TiGeO4 (Cmmm) | DFT (PBE) (remark: doubtful) | static dielectric constant: 149
B3 AlSb, under uniaxial strain of -0.8% in the [110] direction | DFT (PBEsol) | static dielectric constant: 13; vs lab value: unstrained AlSb (F-43m): static permittivity = 12.04